Simulation summary

Task: estimate the DFT (PBEsol) result for monoclinic Ge₄Si in C2/m.
Answer: calculated widest gap near the Fermi level 0.330 eV and calculated gap between filled and empty levels 0.330 eV
Measurements on Ge0.8Si0.2 (diamond, random alloy, Fd-3m) find a band gap of 0.85 eV (300 K).